Calculated properties

At the DFT (PBEsol) level, Zn4SSeTe2 in P-42m shows an E_form of -0.53 eV per atom.
At the DFT (PBEsol) level, Ni3PtSiGe3 in Pm (ε_biax = -3.6% in the (001) plane) shows a D(E) averaged from about 0.2 eV below to about 0.2 eV above E_F of 0.379 states/eV per atom, an energy relative to the unstrained structure of 28.72 meV atom⁻¹ and a mean in-plane stress σ_∥ (positive = tensile) of -9.377 GPa.
At the r2SCAN meta-GGA level, Sr2ZrSnO6 in I4/m (+1.5% biaxial strain in the (001) plane) shows a conduction-band effective mass of 0.52 m₀.
According to DFT (PBE), NiAs-type CuSn has an E_form of -0.02 eV per atom.
According to DFT (PBEsol), a sheet of WMoTe4 (+1.2% biaxial strain in its plane) has a mean nearest-neighbor separation of 2.710 Å, a separation of the outermost nuclei along the surface normal of 3.579 Å, a shortest W–X distance (X in the first shell) of 2.712 Å and a longest W–neighbour distance in the first coordination sphere of 2.715 Å.
According to HSE06@PBE, SnCdO2 in P4mm has a calculated band gap of 0.99 eV.
At the MACE-MPA-0 (machine-learned potential) level, NbSiC2 in P63mc (remark: without LO-TO splitting) shows a highest Γ-point phonon frequency of 693 cm^-1.
At the PET-OMAD-S (machine-learned potential) level, hexagonal copper monoselenide (+2% axial strain along [0001] at fixed cross-section) shows an energy relative to the unstrained structure of 3.126 meV atom⁻¹ and a uniaxial stress (tension positive) of 2.532 GPa.
According to DFT (PBEsol), AlGaInAs3 in P3m1 has a calculated minimum direct band gap of 0.162 eV.
According to DFT (PBEsol), CdMgC12 in P6/mmm (at 20 gigapascals) has a volume of 9.1 Å3/atom.
At the PBE+D3(BJ) level, simple cubic elemental selenium in Pm-3m (at 4.5 gigapascals) shows a D(E) averaged from about 0.2 eV below to about 0.2 eV above E_F of 0.450 states/eV per atom and a Fermi-surface average of v_F of 16.88 10⁵ m/s.
According to MACE-MPA-0 (machine-learned potential), TlScSeTe in R3m has a volume of 29.4 Å3/atom.
At the PBE+U level, V6Na2O15 in Cm shows an E_form of -2.35 eV per atom.
According to DFT-LDA, wurtzite GaP in P63mc has a single-crystal elastic constant C33 of 200.6 GPa, a single-crystal elastic constant C44 of 45.29 GPa, a Poisson's ratio (Hill) of 0.242, an empirical-model Hv of 8.423 GPa, a speed of sound (longitudinal, polycrystalline) of 6.218 km s⁻¹ and a speed of sound (shear waves, polycrystal) of 3.626 km s⁻¹. Experiment gives GaP (F-43m) a Poisson's ratio of 0.244 (isotropic average of measured elastic constants), a longitudinal speed of sound of 6.32 km/s (298 K) and a transverse speed of sound of 3.75 km/s. Experiment gives GaP (zincblende, F-43m) a hardness of 940 kgf/mm², or 9.22 GPa.
At the rev-vdW-DF2 level, MoWO4 in P-6m2 (remark: without LO-TO splitting) shows a highest Γ-point phonon frequency of 716 cm^-1.
At the DFT (PBE) level, Rb2Pd3Se4 in Fddd shows an E_form of -0.73 eV per atom.
According to DFT (PBE), Hg2SSe in R-3m (using the Pb2SSe cell parameters) has a mean nearest-neighbor separation of 3.037 Å and an average distance from the Hg site to its 6 nearest neighbors of 3.056 Å.
At the PET-OMat-S (machine-learned potential) level, Si2CGe in P-4m2 (ε_biax = -1% in the (001) plane) shows an energy relative to the unstrained structure of 1.329 meV atom⁻¹ and a mean in-plane stress σ_∥ (positive = tensile) of -1.408 GPa.
According to HSE06@PBE, tantalum(V) oxide in Pbam (ε_biax = -1.2% in the (010) plane) has a calculated band gap of 4.94 eV. Experimentally, unstrained Ta2O5 (phase not stated) has a band gap of 3.9 eV.
At the rev-vdW-DF2 level, In3Al2As2Sb3 in Imm2 (+3% shear strain between [010] and [100]) shows a calculated band gap of 0.00 eV.
According to DFT (PBE), Fe11WTb in Imm2 has an E_form of -0.02 eV per atom.
At the HSE06 hybrid DFT level, InBN2 in R32 (at 12 GPa) shows a calculated band gap of 0.00 eV.
At the DFT (PBE) level, Sn5Si7 in P3m1 (ε_biax = +1.6% in the (10-10) plane) shows a c lattice constant of 21.14 Å, a mass density of 4.045 g/cm³, a mean nearest-neighbor separation of 2.517 Å, a shortest Sn–X distance (X in the first shell) of 2.595 Å, a longest Sn–neighbour distance in the first coordination sphere of 2.906 Å and a lattice strain Δd/d_0 of the (10-10) planes of -1.214 %.
At the MACE-MPA-0 (machine-learned potential) level, PbSc2S4 in Pnma (uniaxial strain ∥ [001]: +3%) shows an energy relative to the unstrained structure of 3.569 meV atom⁻¹ and a uniaxial stress (tension positive) of 1.816 GPa.